compound  space group  case  functional  remark  result  experimental value
CsPbCl2Br  P4/mmm  -  PBEsol  -  theoretical minimum direct band gap 1.525 eV  CsPbCl2Br (alloy, Pnma): band gap 2.88 eV
simple cubic As  -  -  PBE+D3(BJ)  -  ρ_calc 6.384 g cm⁻³; ⟨d_NN⟩ 2.691 Å; a 2.691 Å; minimum pair distance r_min around As sites 2.691 Å  As (trigonal, R-3m): density 5.7 g/cm³ (native mineral)
YbMn2SbBi  P3m1  uniaxial strain ε = -0.8% along [0001]  PBEsol  -  a 4.404 Å; c-axis lattice parameter 7.281 Å; ρ_calc 8.332 g cm⁻³; ⟨d_NN⟩ 2.734 Å; shortest Yb nearest-neighbour distance 3.112 Å; first-shell Yb bond distance (max.) 3.140 Å  -
YMnO3  R3  -  PBE  not the ground state  mean atomic volume 11.7 Å³ per atom  YMnO3 (P63cm): volume 12.52 Å³/atom (200 K, diffraction)
InGa3Al2As6  C2  +1.8% shear, axes [001] and [010]  LDA  doubtful: the gap is so narrow that the bands may be inverted  hole effective mass (harmonic mean over directions) 0.057 m0  -
GaP  R-3m  (11-20) biaxial strain, ε = -1%  HSE06  -  theoretical minimum direct band gap 1.959 eV  unstrained GaP (F-43m): smallest direct gap 2.78 eV (298 K, at zone centre)
NbMoS2Se2  P3m1  -  GFN1-xTB (tight binding)  -  density of electronic states g(E) within roughly 0.2 eV on either side of the Fermi level 0.783 states/eV per atom  -
CoPdCu  P-3m1  +0.75% biaxial strain in the (0001) plane  PBEsol  -  mean atomic volume 12.5 Å³ per atom  -
HfSSe  P3m1  -  GW (G₀W₀@PBE)  -  theoretical band gap 1.25 eV  -
Ti4WCN4  P3m1  -  LDA  -  density of electronic states g(E) within roughly 0.2 eV on either side of the Fermi level 0.728 states/eV per atom; largest on-site spin moment 0.000 μ_B  -
MnVN2  R-3m  -2% uniaxial strain along [11-20]  PBE  -  density of electronic states g(E) within roughly 0.2 eV on either side of the Fermi level 0.700 states/eV per atom; average Fermi velocity 3.554 10⁵ m/s; DOS spin polarization near E_F 8.99 %; largest on-site spin moment 2.591 μ_B; energy difference ΔE with respect to the unstrained lattice 4.301 meV atom⁻¹; σ (uniaxial, tension positive) -7.605 GPa  -
fluorite-type CoSi2  Fm-3m  -0.75% biaxial strain in the (111) plane  PBE  -  mean atomic volume 12.8 Å³ per atom  unstrained CoSi2 (Fm-3m): volume 12.87 Å³/atom (diffraction)
RuCu9Al2  P-3m1  at 2.5 gigapascals  LDA (VWN)  -  density of electronic states g(E) within roughly 0.4 eV on either side of the Fermi level 0.468 states/eV per atom  -
HfZrAs2Br2  -  two-dimensional crystal  PBE  doubtful  density of electronic states g(E) within roughly 0.2 eV on either side of the Fermi level 0.205 states/eV per atom  -
chalcopyrite CuAlSe2  I-42d  +3% (001) biaxial strain, out-of-plane dimension fixed  PBE  -  theoretical band gap 0.57 eV  unstrained CuAlSe2 (I-42d): band gap 2.61 eV (diffuse reflectance)
TiTaCN  P4/mmm  -  PBEsol  -  mean atomic volume 10.2 Å³ per atom  -
SrFe2PbO6  P4/mmm  -  LDA  -  mean atomic volume 10.7 Å³ per atom  -
Al3As2Sb  I-4m2  -  PBE  -  mean atomic volume 25.6 Å³ per atom  -
BaSrTi2O6  P4/mmm  (100) biaxial strain, ε = +2.4%  rigid-ion Morse (force field)  -  mean atomic volume 12.7 Å³ per atom  -
As2S3  P-1  -  PBE+D3(BJ)  -  a 5.807 Å; lattice constant b 8.509 Å; c-axis lattice parameter 9.944 Å; ρ_calc 3.464 g cm⁻³; ⟨d_NN⟩ 2.282 Å; shortest S nearest-neighbour distance 2.274 Å  a = 5.758, b = 8.717, c = 10.268 Å (single crystal, single-crystal X-ray diffraction, on the paper's own axes); As2S3 (orpiment, P21/c): density 3.49 g/cm³ (specific gravity)
Ni3SO6  R3  -  r2SCAN  not the ground state  lowest optical-branch frequency at the BZ center (negative for an imaginary mode) 165.1 1/cm  -
CdCl2  R-3m  -0.75% biaxial strain in the (0001) plane  LDA (VWN)+SOC  -  theoretical band gap 3.18 eV  unstrained CdCl2 (R-3m): band gap 6.4 eV (single crystal, near-normal-incidence reflectance)
Hf2S  P63/mmc  (0001) biaxial strain, ε = -1.6%  PBE  -  density of electronic states g(E) within roughly 0.2 eV on either side of the Fermi level 0.455 states/eV per atom; energy difference ΔE with respect to the unstrained lattice 7.402 meV atom⁻¹; half-trace of the in-plane stress tensor (compression negative) -3.780 GPa  -
monoclinic HfO2  -  (001) biaxial strain, ε = -0.75%  PBEsol  -  mean atomic volume 11.2 Å³ per atom  unstrained HfO2 (P21/c): volume 11.53 Å³/atom (diffraction)